r2SCAN gives a (11-20)-oriented surface of HfSiC2 in P3m1, No. 156 (5.0-Å-thick slab) an ionization potential (IP) of 3.71 eV.

r2SCAN gives a neutral W antisite on the Hf site (site 2 of 2) in Hf3W3C5 in Cm, No. 8 (periodic cell with 33 atoms) a mean radial displacement of the defect's first coordination shell (positive outward) of -0.031 Å and a greatest distance moved by any host atom of 0.081 Å.

LDA predicts that a freestanding sheet of Ti2PbBiO6 in R3, No. 146 (1L) has a density of states within about 0.2 eV of the Fermi energy of 0.703 states/eV per atom.

LDA predicts that a (11-20)-oriented surface of CdGePAs in R3m, No. 160 (4.1-Å-thick slab) has an EA of 4.47 eV.

PBE gives WMoGe2Si2 in C2/m, No. 12 a cell parameter a of 8.723 Å, a b-axis length of 3.281 Å, a lattice parameter c of 6.570 Å, a density of 9.179 g/cm³, a mean distance to the closest neighbouring atom of 2.651 Å and a cell angle beta (conventional cell) of 112.2 degrees.

PBEsol gives ZrFePdSi2 in I-4m2, No. 119 a density of states within about 0.2 eV of the Fermi energy of 0.575 states/eV per atom.

As measured, AlNi (Pm-3m) has a volume of 11.96 Å³/atom (diffraction). SevenNet-0 (machine-learned potential) gives AlNi in R-3m, No. 166 an average volume per atom of 12.5 Å3/atom.

PBEsol gives a (10-10)-oriented surface of CaAgP in P-62m, No. 189 (18.0-Å-thick slab) a mean distance to the closest neighbouring atom of 2.689 Å, an extent of the slab's atomic coordinates along the surface normal of 16.89 Å and a shortest interatomic distance of 2.549 Å.

PBE predicts that In4Al4AsP3Sb4 in R3m, No. 160 has an average volume per atom of 28.6 Å3/atom.

Measurements on Ti (P63/mmc) find a vacancy formation energy of 1.27 eV. r2SCAN gives a neutral Ti vacancy in fcc titanium (27-atom simulation cell, with respect to the elemental phases) an energy of formation of 2.21 eV.

PBE predicts that a (0001)-oriented surface of Ti3S4 in P63/m, No. 176 (6.7-Å-thick slab) (remark: doubtful: it includes the strain energy of another functional's geometry) has a surface energy σ of 0.93 J/m^2.

Experiment gives WN (P-6m2) a formation enthalpy of -24.5 kJ/mol (δ, WC-type, 298 K). r2SCAN predicts that δ-tungsten mononitride has an enthalpy of formation of -0.16 eV atom⁻¹.

SevenNet-l3i5+D3(BJ) (machine-learned potential) predicts that H4MgCdO4 in C2/m has an average volume per atom of 9.0 Å3/atom.

r2SCAN predicts that a (100)-oriented surface of WTiO4 in Pmn21, No. 31 (7.1-Å-thick slab) has a mean distance to the closest neighbouring atom of 1.881 Å, an extent of the slab's atomic coordinates along the surface normal of 5.818 Å and a shortest interatomic distance of 1.830 Å.

PBEsol gives a film with its surfaces parallel to the (110) planes of cobalt metal (t ≈ 9 Å, outermost Co atoms replaced with Fe) a net spin moment of 1.99 Bohr magnetons per atom.

PBEsol predicts that a (101)-oriented surface of ZnIn2 in I4/mcm, No. 140 (8.4-Å-thick slab) has a density of states within about 0.2 eV of the Fermi energy of 0.422 states/eV per atom.